| Compound | Symmetry | System | Theory | Remark | Result | observed |
|---|---|---|---|---|---|---|
| Ba2BiTaO6 | R-3 | +1% biaxial strain in the (0001) plane | DFT-PBEsol | - | m_e* 0.47 m0 | - |
| rhombohedral Mo6NiS8 | No. 148 | - | SevenNet-l3i5 (machine-learned potential) | without LO-TO splitting | highest phonon wavenumber at q = 0 (without LO–TO splitting) 467 1/cm | - |
| trigonal HgTe | No. 154 | +1% (0001) biaxial strain | DFT-PBEsol | - | softest optical mode frequency at q = 0 (negative if unstable) 34.77 1/cm | - |
| CrB-type YSi | Cmcm | -1.2% biaxial strain in the (100) plane | MS2 | - | calculated electronic band gap 0.00 eV | unstrained YSi (Cmcm): band gap 0 eV (metallic, no gap) |
| tetragonal CoNiSi4 | No. 123 | -2% strain applied along the [001] axis | DFT-PBE | - | cell volume per atom 12.9 Å3/atom | - |
| hexagonal Na2PbSnO4 | No. 187 | pressurized to 2.5 GPa | DFT-PBE | - | a-axis length 3.977 angstrom; c-axis length 9.318 angstrom; crystal density 5.671 g cm⁻³; mean nearest-neighbour distance 2.175 angstrom; shortest Pb–X distance (X in the first shell) 2.296 angstrom; longest Pb–neighbour distance in the first coordination sphere 2.296 angstrom | - |
| MnSnSe3 | R3 | spins ferromagnetic | DFT-PBE | - | mean density of states in a window of roughly ±0.2 eV centred on E_F 0.414 states/eV per atom; spin polarization P close to the Fermi level 11.39 %; maximum local spin moment 3.997 Bohr magnetons | - |
| SnSb | Pmna | -2% biaxial strain in the (001) plane | DFT-PBE | doubtful | E(ε) − E(0) 5.222 meV/atom | - |
| trigonal Ba3Zr2SnO9 | No. 164 | - | rSCAN | - | calculated electronic band gap 4.43 eV | - |
| hexagonal InN | No. 194 | - | DFT-HSE06 | - | calculated lowest direct band-gap energy E_dir 0.418 eV | InN (P63mc): band gap 0.7 eV (300 K, direct) |
| trigonal B2AsSb | No. 156 | - | SevenNet-0 (machine-learned potential) | without LO-TO splitting | highest phonon wavenumber at q = 0 (without LO–TO splitting) 637 1/cm | - |
| orthorhombic AgInSTe | No. 24 | -1.5% strain applied along the [010] axis | DFT-PBEsol | - | a-axis length 6.059 angstrom; length of lattice vector b 6.099 angstrom; c-axis length 12.12 angstrom; crystal density 5.671 g cm⁻³; mean nearest-neighbour distance 2.577 angstrom; shortest Ag–X distance (X in the first shell) 2.513 angstrom | - |
| rhombohedral Rb4PtPd | No. 166 | - | DFT-PBEsol | - | bulk elastic modulus 13 GPa | - |
| rhombohedral PtFe | No. 166 | - | EAM (force field) | not the ground state | cell volume per atom 13.1 Å3/atom | PtFe (P4/mmm): volume 13.70 Å³/atom (diffraction) |
| monoclinic Sn2PbSi | No. 11 | - | DFT-PBEsol | without LO-TO splitting | highest phonon wavenumber at q = 0 (without LO–TO splitting) 320 1/cm | - |
| monoclinic W5S6Se4 | No. 8 | - | GFN1-xTB (tight binding) | - | directional harmonic mean hole mass ⟨1/m_h*⟩⁻¹ 0.638 m0; Hill shear modulus 42.11 GPa; Young's modulus (Voigt–Reuss–Hill average) 102.5 GPa; Poisson's ratio (Voigt–Reuss–Hill average) 0.217 | - |
| orthorhombic Fe14CoNi | No. 65 | -0.5% (001) biaxial strain | DFT-PBE | - | longest Co–neighbour distance in the first coordination sphere 2.453 angstrom; (001) out-of-plane strain 0.355 % | - |
| tetragonal In2GaBAs4 | No. 82 | +1% (100) biaxial strain | DFT-PBEsol | - | cell volume per atom 22.6 Å3/atom | - |
| tetragonal Ba2TiZrO6 | No. 123 | - | DFT-PBE | - | crystal density 5.960 g cm⁻³; mean nearest-neighbour distance 2.200 angstrom; a-axis length 4.153 angstrom; c-axis length 8.235 angstrom; avg. NN distance at the Zr site (6 neighbors) 2.103 angstrom | - |
| rock-salt ScAs | Fm-3m | - | DFT (LDA) | without LO-TO splitting | highest phonon wavenumber at q = 0 (without LO–TO splitting) 258 1/cm | - |
| CuAu-ordered Ga2AsSb | P-4m2 | - | optB88-vdW | - | elastic tensor component C44 40.62 GPa; Poisson's ratio (Voigt–Reuss–Hill average) 0.243; calculated Vickers hardness (empirical relation) 4.795 GPa; polycrystalline P-wave velocity 4.280 km s⁻¹; aggregate shear-wave velocity V_S 2.494 km s⁻¹; Debye temperature (elastic) 273.4 K | - |
| trigonal Ti3Ta3C4Si2 | No. 156 | -0.8% (0001) biaxial strain | DFT-PBE | - | calculated electronic band gap 0.00 eV | - |
| trigonal In6P2NAs3 | No. 157 | - | DFT-PBE | without LO-TO splitting | highest phonon wavenumber at q = 0 (without LO–TO splitting) 452 1/cm | - |
| stannite Cu2CdGeSe4 | - | -1.2% (001) biaxial strain | PBEsol+U | - | cell volume per atom 22.5 Å3/atom | - |
| monoclinic HfV2TiSi8 | No. 8 | +0.5% (001) biaxial strain | DFT-r2SCAN | - | longest Si–neighbour distance in the first coordination sphere 3.237 angstrom; (001) out-of-plane strain -0.309 % | - |
| CrCoP | Pmn21 | - | DFT-PBE | - | maximum local spin moment 1.870 Bohr magnetons | - |
| orthorhombic CdZn2O3 | No. 36 | - | DFT-PBE | - | a-axis length 3.380 angstrom; length of lattice vector b 17.83 angstrom; c-axis length 5.493 angstrom; crystal density 5.843 g cm⁻³; mean nearest-neighbour distance 2.034 angstrom; shortest O–X distance (X in the first shell) 1.982 angstrom | - |
| monoclinic InGaN2 | No. 8 | +1.5% strain applied along the [010] axis | PET-OMat-S (machine-learned potential) | - | cell volume per atom 13.9 Å3/atom | - |
| tetragonal Ba2TiTaO6 | No. 123 | strained +3.38% in shear between [100] and [001] | SevenNet-0 (machine-learned potential) | - | E(ε) − E(0) 4.167 meV/atom; shearing stress 2.864 GPa | - |
| cinnabar (HgS) | - | -3% (0001) biaxial strain | PBE+D3(BJ) | - | softest optical mode frequency at q = 0 (negative if unstable) 33.04 1/cm | - |
| CsCl-type RhAl | - | pressurized to 2.5 GPa | DFT-PBE | - | cell volume per atom 13.4 Å3/atom | - |
| ScLuTa2O8 | P2 | - | DFT-PBEsol | doubtful | m_e* 1.87 m0 | - |